First-principles data

Compound  Symmetry  Case  Functional  Remark  Result  measured
Nb$_{8}$V  I4/mmm  -  DFT-LDA  -  atomic volume 16.8 Å^3/atom  -
Rh$_{5}$Zn  P4/mmm  -  r2SCAN meta-GGA  -  ΔH$_{f}$ -0.10 eV/atom  -
VRuSi  I4mm  -  HSE06 hybrid DFT  doubtful: it includes the strain energy of another functional's geometry  ΔH$_{f}$ -0.59 eV/atom  -
AgPt3  Pmmm  -  PET-OMAD-S (machine-learned potential)  without LO-TO splitting  highest Γ-point phonon frequency 194 1/cm  -
BiSc$_{3}$S$_{2}$Te$_{4}$  R3m  -  r²SCAN+D3(BJ)  -  hole conductivity effective mass (directional harmonic mean) 0.317 m0  -
AuHg$_{2}$BSe$_{4}$  I$\bar{4}$  -  r2SCAN meta-GGA  -  lowest optical phonon frequency at Γ (imaginary shown as negative) -25.32 1/cm  -
ordered Cd$_{0.2}$Hg$_{0.6}$Zn$_{0.2}$S  R3m  -  AM05  -  ΔH$_{f}$ -0.33 eV/atom  -
Y4Ge2BrCl3  Cm  -  HSE06+D3(BJ)  -  ΔH$_{f}$ -1.89 eV/atom  -
ordered Mo$_{0.75}$W$_{0.25}$Se$_{3}$  P$\bar{1}$  -  DFT (PBEsol)  without LO-TO splitting  highest Γ-point phonon frequency 284 1/cm  -
PtCu$_{2}$Ga  P4/mmm  -  HSE06 hybrid DFT  -  electronic density of states near the Fermi level (within about 0.2 eV) 0.296 states/eV per atom; average Fermi velocity 8.785 10⁵ m/s; VRH shear modulus G 49.72 GPa; aggregate Young's modulus Y (VRH) 135.4 GPa; elastic stiffness coefficient c$_{11}$ 210.3 GPa; elastic stiffness coefficient c$_{12}$ 163.3 GPa  -
Al$_{4}$GaNPAs$_{3}$  Cm  -  r2SCAN meta-GGA  -  mass per unit volume 3.811 g/cm3; average nearest-neighbour interatomic distance 2.218 Å; lattice parameter along the a axis 12.61 Å; b 3.843 Å; c-axis lattice parameter 9.322 Å; cell angle beta (conventional cell) 120.4 degrees  -
ZrVMo  Imma  -  r2SCAN meta-GGA  -  atomic volume 17.3 Å^3/atom  -
V$_{2}$S$_{5}$  P2$_{1}$/m  -  PET-MAD-S 1.6+D3(BJ) (machine-learned potential)  without LO-TO splitting  highest Γ-point phonon frequency 527 1/cm  -
Cd2Zn3SSe4  R3m  -  HSE06 hybrid DFT  -  calculated VBM–CBM gap 1.82 eV  -
CaAgPO$_{4}$  I$\bar{4}$  -  HSE06 hybrid DFT  -  calculated VBM–CBM gap 4.09 eV  -
CrCo2  P63/mmc  -  vdW-DF2  -  lowest optical phonon frequency at Γ (imaginary shown as negative) 74.15 1/cm  -
HgZn5Te6  P3m1  -  TASK  -  average electron effective mass 0.14 m0  -
B19 WIr  -  -  r²SCAN+SOC  -  atomic volume 14.9 Å^3/atom  volume = 14.78 Å³/atom (diffraction)
RuPdAs  P4/nmm  -  r²SCAN+SOC  -  atomic volume 15.7 Å^3/atom  -
Ca2AlNbO6  I4/m  -  MACE-MPA-0 (machine-learned potential)  without LO-TO splitting  highest Γ-point phonon frequency 808 1/cm  -
ordered In$_{0.25}$Ga$_{0.75}$As  Pm  -  r2SCAN meta-GGA  -  ΔH$_{f}$ -0.41 eV/atom  -
Cs2CaCd2Se4  C2/m  -3% biaxial strain in the (010) plane  r2SCAN meta-GGA  -  static dielectric constant 9.8  -
SrNiCu$_{2}$  R3m  -  HSE06 hybrid DFT  without LO-TO splitting  highest Γ-point phonon frequency 236 1/cm  -
ScRh3B2  P6/mmm  -  DFT (PBEsol)  -  ΔH$_{f}$ -0.69 eV/atom  -